With HSE06, we obtain for V2PtSi2 (vanadium platinum silicide) [Immm] (at the lattice parameters of V2NiSi2) (remark: without LO-TO splitting) an ω_max(Γ) of 696 1/cm.
With MACE-MPA-0 (machine-learned potential), we obtain for Pd3HfSe5 (palladium hafnium selenide) [R3] a c44 of 31.70 GPa, a Poisson's ratio ν_H in the Hill approximation of 0.382, a longitudinal wave velocity of the polycrystalline aggregate of 3.436 km s⁻¹, a polycrystalline transverse sound velocity of 1.501 km s⁻¹ and a Debye temperature derived from elastic moduli of 184.9 K.
With SG4, we obtain for Zr3AlC2N2 [P3m1] a V/N of 13.6 A^3/atom.
With PBEsol, we obtain for AgHg2InSe4 [I-42m] a softest optical mode frequency at q = 0 (negative if unstable) of 23.61 1/cm.
Calculations on Rb4AuBr2Cl [P2/m] with r2SCAN yield an a of 8.395 Å, a lattice constant b of 4.839 Å, a unit-cell edge length c of 8.419 Å, a density ρ of 3.778 g/cm3, an average distance from each atom to its closest neighbor of 3.401 Å and a conventional unit cell angle β of 109.4 °.
Calculations on NbTiMoS6 (niobium titanium molybdenum sulfide) [P3m1] with MS-B86bl yield a DOS near E_F (about ±0.2 eV) of 0.411 states/eV per atom.
In experiments on unstrained BaO (Fm-3m), the band gap is 4.2 eV (single crystal). Calculations on B8 barium monoxide ((10-10) in-plane biaxial strain of -2%) with HSE06 yield a calculated band gap of 3.73 eV.
When Fe2B (tetragonal CuAl2-type, I4/mcm) at ambient pressure is measured, the ordered moment is 1.9 μB (for Fe). Calculations on tetragonal Fe2B [I4/mcm] (at 4 GPa) with r2SCAN yield a DOS near E_F (about ±0.2 eV) of 0.471 states/eV per atom, a degree of spin polarisation around E_F of -49.08 % and a maximum site-projected spin moment of 2.465 μ_B.
Calculations on RbCsMgBr3Cl [Imm2] with r2SCAN yield a density ρ of 3.609 g/cm3, an average distance from each atom to its closest neighbor of 2.884 Å, an a of 5.075 Å, a lattice constant b of 5.369 Å, a unit-cell edge length c of 17.49 Å and a mean nearest-neighbour distance of Cl of 2.537 Å.
Calculations on Ni3In [Pm-3m] (+1% uniaxial strain along [110]) with PBEsol (remark: without LO-TO splitting) yield an ω_max(Γ) of 257 1/cm.
Calculations on CaGa2As2 (calcium gallium arsenide) [R-3m] with PBEsol yield a Voigt–Reuss–Hill shear modulus of 39.73 GPa, a VRH Young's modulus of 97.60 GPa, a c11 of 122.2 GPa, a c12 of 28.32 GPa, a c13 of 34.23 GPa and a c33 of 101.8 GPa.
With SevenNet-l3i5 (machine-learned potential), we obtain for PbIrF6 (lead iridium fluoride) [R-3] a V/N of 18.4 A^3/atom.